Computed values

orthorhombic SrLaCuS3 (No. 63), -0.8% uniaxial strain along [010]
functional: HSE06
computed electronic band gap: 2.3 eV
measured: unstrained SrLaCuS3 (alloy, Pnma): band gap 1.86 eV (diffuse reflectance)